First-principles data

With r2SCAN+U, we obtain for MgO$_4$Ti$_2$ (I4$_1$/a, tetragonal) a formation energy from the elements of -3.13 eV/atom. With HSE06, we obtain for BaCuFTe (P4/nmm, tetragonal) a calculated band-gap energy of 1.89 eV. In the lab, it shows a band gap of 2.3 eV. With r2SCAN, we obtain for Ba2CaMgAl2F14 (C2/c) a G-modulus of 35 GPa and an E-modulus of 90 GPa. Calculations on Ti₄AlBi₂ (No. 140) with r2SCAN yield a formation energy from the elements of -0.33 eV/atom.